First-principles data

[HSE] MgSc2Se2Te2 [C2]: K_0 = 21 GPa
[MACE-MPA-0 (machine-learned potential)] RhPd3 intermetallic [Pmmn], at the lattice parameters of RhNi3: K_0 = 592 GPa
[MEAM (force field)] Ti7Ni [I4/mmm] (remark: doubtful: it relaxed to a cell whose proportions differ from the given one's by over 8%): K_0 = 76 GPa
[PET-MAD-S 1.6 (machine-learned potential)] Pb2Sn4MgCdTe8 [Fmmm]: K_0 = 40 GPa
[HSE] hafnium aluminum nitride (HfAlN) [P4/nmm]: K_0 = 137 GPa
[GGA-PBEsol] NiAu5Ag2 intermetallic [I4/mmm]: K_0 = 163 GPa
[GGA-PBEsol] Nb3Mn2Ag [P4/mmm]: K_0 = 192 GPa
[GGA-PBEsol] NbV8Mo intermetallic [C2/m]: K_0 = 202 GPa
[GAM] Mg4STe3 [P3m1]: K_0 = 34 GPa
[MACE-MPA-0 (machine-learned potential)] lutetium tantalum selenide (LuTaSe4) [P2/c]: K_0 = 53 GPa
[MACE-MPA-0 (machine-learned potential)] Ga3Al3N4As2 [P3m1]: K_0 = 116 GPa
[MACE-MPA-0 (machine-learned potential)] SrYMg4Pt2 [Amm2]: K_0 = 54 GPa
[MACE-MPA-0 (machine-learned potential)] yttrium copper silver oxide (Y2CuAgO4) [P-6m2]: K_0 = 106 GPa
[MACE-MPA-0 (machine-learned potential)] molybdenum tungsten carbide (MoWC2) [P-6m2], at the lattice parameters of NbMoC2: K_0 = 334 GPa [measured: Mo0.5W0.5C (alloy, P-6m2): bulk modulus = 399.9 GPa (in situ high-pressure XRD)]
[MACE-MPA-0 (machine-learned potential)] VNb3C2N2 [P3m1]: K_0 = 310 GPa
[PET-OMat-S (machine-learned potential)] niobium mercury aluminum carbide (Nb4HgAlC2) [P-6m2]: K_0 = 157 GPa